Calculations on InBr (Cmcm) (+2% uniaxial strain along [100], other dimensions held) with DFT-LDA yield a strain energy E<sub>s</sub> of 0.796 meV per atom and a uniaxial stress σ (positive in tension) of 0.731 GPa. With RPBE, we obtain for AlAs<sub>3</sub>Ga<sub>2</sub> (P3m1) a single-crystal elastic constant C33 of 125.5 GPa and a single-crystal elastic constant C44 of 35.16 GPa. Calculations on MgS<sub>8</sub>Y<sub>4</sub>Zn (F-43m) (-0.75% strain applied along the [111] axis) with r²SCAN yield a strain energy E<sub>s</sub> of 0.401 meV per atom and a uniaxial stress σ (positive in tension) of -0.662 GPa. Calculations on Co<sub>7</sub>Mo<sub>3</sub>W<sub>3</sub> (R3m) with GGA-PBEsol yield a unit-cell parameter a of 4.688 angstrom, a lattice parameter c of 25.29 angstrom, a crystallographic density D<sub>x</sub> of 12.96 g/cc, a mean distance to the closest neighbouring atom of 2.461 angstrom, a smallest first-neighbour distance of molybdenum of 2.612 angstrom and a maximum distance from Mo to its first-shell neighbors of 2.999 angstrom. Calculations on HfZrO<sub>4</sub> (HZO) (P2<sub>1</sub>/m) (-1% (010) biaxial strain) with HSE06@PBE yield a theoretical lowest direct bandgap of 6.284 eV. With GLLB-SC, we obtain for Cd<sub>3</sub>Se<sub>4</sub>Zn (P3m1) (strained +1.5% in shear between [11-20] and [1-100]) an electron effective mass m* of 0.10 m_e. Calculations on an isolated sheet of TlBr (thallium(I) bromide) (isotropic in-plane strain of +1.6%) with HSE06@PBE yield a theoretical energy band gap of 3.87 eV. Calculations on C<sub>8</sub>GeSi<sub>7</sub> (R3m) with GGA-PBE yield a crystallographic density D<sub>x</sub> of 3.542 g/cc, a mean distance to the closest neighbouring atom of 1.901 angstrom, a unit-cell parameter a of 3.115 angstrom, a lattice parameter c of 61.16 angstrom and an average nearest-neighbor distance at the 4-coordinate Ge site of 1.952 angstrom. With SevenNet-0 (machine-learned potential), we obtain for monoclinic Pb4 S1 Se1 Te2 (#12) a modulus of rigidity (Hill average) of 19.18 GPa and a Young's modulus (Voigt–Reuss–Hill average) of 49.81 GPa. Calculations on hexagonal molybdenum phosphide with PET-OMat-S (machine-learned potential) yield an enthalpy of formation of -0.68 eV atom⁻¹. With PW91, we obtain for a sheet of CrBi2S2Te2 (remark: doubtful) a work function of 4.16 eV. Calculations on Fe2Co3Pt (Cmmm) (-2% uniaxial strain along [001]) with MACE-MPA-0 (machine-learned potential) yield a strain energy E<sub>s</sub> of 1.449 meV per atom and a uniaxial stress σ (positive in tension) of -1.953 GPa. Calculations on GaInSb<sub>2</sub> (P3m1) (external pressure of 3 GPa) with PET-OMAD-S (machine-learned potential) (remark: without LO-TO splitting) yield a highest Γ-point phonon frequency of 214 cm-1. With PET-OMat-S (machine-learned potential), we obtain for CoPd<sub>2</sub>Pt (P2/m) (remark: without LO-TO splitting) a highest Γ-point phonon frequency of 240 cm-1. Calculations on CoF<sub>7</sub>RbSn (Cmcm) with PBE+U yield a net magnetic moment μ of 0.00 Bohr magnetons per atom. Calculations on CdSnO<sub>3</sub> (cadmium metastannate) (C2/m) (-2% (001) biaxial strain) with HSE06@PBE yield a theoretical lowest direct bandgap of 2.102 eV. Experiment gives unstrained CdSnO3 (Pnma) a band gap of 3.0 eV (powder). Calculations on Si<sub>2</sub>Sn (I4/mmm) (-2.25% (110) biaxial strain) with MACE-MPA-0 (machine-learned potential) yield a volume of 19.3 Å3/atom. Calculations on CrH<sub>2</sub>Sc (Pmmm) (under uniaxial strain of +2% in the [001] direction, other dimensions fixed) with MACE-MPA-0 (machine-learned potential) (remark: without LO-TO splitting) yield a highest Γ-point phonon frequency of 1317 cm-1. Calculations on BaGePt (P-6m2) (in the BaPtSb lattice) with GGA-PBEsol yield a ρ<sub>0</sub> × λ (∥ c) of 19.48 10⁻¹⁶ Ω m². Calculations on Mo<sub>2</sub>N<sub>3</sub>Zr (P-3m1) with GGA-PBE yield a volume of 10.8 Å3/atom. Calculations on SnHfO4 (Cmmm) (on the lattice of SnGeO4) with PET-OMat-S+D3(BJ) (machine-learned potential) (remark: without LO-TO splitting) yield a highest Γ-point phonon frequency of 925 cm-1. Calculations on FePt<sub>3</sub> (P4/mmm) (external pressure of 1.5 GPa) with r²SCAN yield a net magnetic moment μ of 0.00 Bohr magnetons per atom. When Fe0.25Pt0.75 (alloy, Fm-3m) at ambient pressure is measured, the saturation moment per atom is 0.94 μB (4.2 K, magnetization). Calculations on ClFSr (P6<sub>3</sub>/mmc) (in the SrFBr lattice) with revPBE (remark: without LO-TO splitting) yield a highest Γ-point phonon frequency of 257 cm-1. Calculations on AgPd6AuSn4 (P-3m1) with r²SCAN yield a volume of 17.3 Å3/atom.